According to r2SCAN meta-GGA, ordered Sr2CaSn0.5Ge0.5Se4 [C2/m] has an atomic volume of 28.4 Å^3/atom.
According to DFT (PBEsol), MoZn [I4/mmm] (-2% biaxial strain in the (100) plane) has an atomic volume of 14.2 Å^3/atom.
In experiments on MoS2 (R3m), the volume is 17.61 Å³/atom (diffraction). According to r2SCAN meta-GGA, MoS2 [P42/mnm] has an atomic volume of 18.5 Å^3/atom.
At the DFT (PBEsol) level, Ag4Au3Sr2 [Fmmm] shows an atomic volume of 20.9 Å^3/atom.
According to r2SCAN meta-GGA, CdSb2Sr2 [Cmc21] has an atomic volume of 34.2 Å^3/atom.
In experiments on BiIn (P4/nmm), the volume is 29.88 Å³/atom (diffraction). At the DFT-LDA level, BiIn [P42/mnm] shows an atomic volume of 39.3 Å^3/atom.
According to DFT (PBEsol), IO6PbSc [P312] has an atomic volume of 14.5 Å^3/atom.
At the r2SCAN meta-GGA level, Ag2Ba2GaPbZn4 [C2] shows an atomic volume of 24.0 Å^3/atom.
At the r2SCAN meta-GGA level, GaO4ScZn [R3m] (-1.2% (0001) biaxial strain) shows an atomic volume of 11.2 Å^3/atom.
At the PET-OMAD-S (machine-learned potential) level, NiCuAl2 [P4/mmm] (+1% biaxial strain in the (001) plane) shows an atomic volume of 12.3 Å^3/atom.
According to DFT (PBEsol), ScIrCo2 [P4/mmm] has an atomic volume of 12.9 Å^3/atom.
At the r2SCAN meta-GGA level, AgAl3Cu3 [R3m] shows an atomic volume of 14.0 Å^3/atom.
At the HISS level, Na3MnCl5 [I4/mcm] shows an atomic volume of 24.4 Å^3/atom.
At the DFT (PBEsol) level, InAl3As3Sb [Amm2] shows an atomic volume of 25.7 Å^3/atom.
According to r2SCAN+D3(BJ), La2STe2 [R-3m] (-1.5% (0001) biaxial strain) has an atomic volume of 34.8 Å^3/atom.
At the DFT (PBEsol) level, ordered Ga0.6Al0.4As [I-4m2] (-1% (001) biaxial strain) shows an atomic volume of 22.5 Å^3/atom.
As measured, Pt2Sn3 (P63/mmc) has a volume of 21.08 Å³/atom (diffraction). According to r2SCAN meta-GGA, Pt2Sn3 [P63/mmc] has an atomic volume of 21.6 Å^3/atom.
At the r2SCAN meta-GGA level, TiNbSi4 [C2/m] shows an atomic volume of 14.6 Å^3/atom.
At the r2SCAN meta-GGA level, O8ScTa2V [P2] shows an atomic volume of 11.4 Å^3/atom.
As measured, C8H20Cl4Se2Sn (P21/c) at ambient pressure has a volume of 11.92 Å³/atom (120 K, diffraction). According to r2SCAN+D3(BJ), C8H20Cl4Se2Sn [P21/c] (1 GPa) has an atomic volume of 10.9 Å^3/atom.
According to vdW-DF3-opt2, CuNi4Ti [F-43m] (10 GPa) has an atomic volume of 11.1 Å^3/atom.
At the DFT-LDA level, PbSe2Sn [Amm2] (+2% [010] uniaxial strain) shows an atomic volume of 26.4 Å^3/atom.
At the DFT (PBEsol) level, HfMgO6Sc2 [R-3] shows an atomic volume of 12.0 Å^3/atom.
According to MACE-MPA-0 (machine-learned potential), BDyPRu2 [Cmcm] has an atomic volume of 15.1 Å^3/atom.